## CoCaSb2 [P4/nmm]
BLYP results
theoretical energy gap: 0.00 eV

## alpha-PbO2-type magnesium hydride, [010] axis strained uniaxially by -0.8%
HSE06 results
cell volume per atom: 9.8 Å3/atom
measured: unstrained MgH2 (P42/mnm): volume 10.27 Å³/atom (diffraction)

## GaPt9Sc2 [P4/mmm]
HSE06 results
cell volume per atom: 15.4 Å3/atom

## ordered CoCu2Al2.5In1.5 [C2]
PBEsol results
cell volume per atom: 15.0 Å3/atom

## C5N4 [R3c], at 3 GPa
DD-r2SCANH results
theoretical minimum direct energy gap: 8.979 eV

## δ-AuSn [P63/mmc], -1.5% uniaxial strain along [0001]
AM05 results
DOS near E_F (about ±0.2 eV): 0.327 states/eV per atom
mean carrier speed at the Fermi energy: 11.76 10⁵ m/s

## SnTi3Zr3Hf [P3m1]
PBEsol results
DOS near E_F (about ±0.4 eV): 1.119 states/eV per atom

## Ni2MgCl6 [C2/m]
rVV10 results
conduction-band effective mass: 2.01 m_0

## Pt4ErSr2Si3 [P-4m2]
PBEsol results
total magnetic moment per atom: 0.26 μB per atom

## WSc6O12 [R-3], +1.2% equibiaxial strain in (0001)
PET-OMAD-S+D3(BJ) (machine-learned potential) results
energy relative to the unstrained structure: 3.214 meV per atom
average in-plane normal stress (+ tensile, − compressive): 3.789 GPa

## TiScBr6 [R-3]
r2SCAN results
remark: doubtful: the run may have ended in a false, metastable or unconverged electronic or spin state
DOS near E_F (about ±0.2 eV): 0.601 states/eV per atom

## AlSn5Co6 [Cmmm]
r2SCAN+rVV10 results
remark: doubtful: it includes the strain energy of another functional's geometry
E_f: 0.10 eV/atom

## C12H8Br2AuN4 [P-1]
rVV10 results
cell volume per atom: 12.6 Å3/atom

## ordered Cs0.5Rb0.5CaBi [P4mm]
HSE06 results
theoretical energy gap: 1.60 eV

## carbon ditelluride (CTe2) [Pbcn]
HSE06+D3 results
theoretical minimum direct energy gap: 1.616 eV
hole effective mass (harmonic mean over directions): 0.497 m_0

## BiAgRbCs [Ama2]
PET-MAD-S 1.6 (machine-learned potential) results
E_f: -0.42 eV/atom

## CeIrAl4Ge2 [P4/mmm]
r2SCAN results
total magnetic moment per atom: 0.14 μB per atom

## ZnAuLa [Pnma]
r2SCAN results
DOS near E_F (about ±0.4 eV): 0.665 states/eV per atom

## SrBiCuS2Se [Cmcm]
r2SCAN results
conduction-band effective mass: 0.32 m_0

## CdMnMg2SeTe3 [Pm], lattice fixed to that of Mg2CdHgSeTe3
rSCAN results
total magnetic moment per atom: 0.62 μB per atom

## InAgOS [P21/c], lattice fixed to that of AgGaOS
r2SCAN results
hole effective mass (harmonic mean over directions): 1.696 m_0
median optical transition energy: 5.381 eV

## NiLiNaKO2 [I-4m2]
AM05 results
total magnetic moment per atom: 0.17 μB per atom

## CuPtZr3Hf3 [R3]
PET-OMat-S (machine-learned potential) results
lowest Γ-point phonon frequency excluding acoustic modes (imaginary reported as negative): 63.89 cm⁻¹

## Ga5FeZr [P4/mmm]
WC results
DOS near E_F (about ±0.2 eV): 0.362 states/eV per atom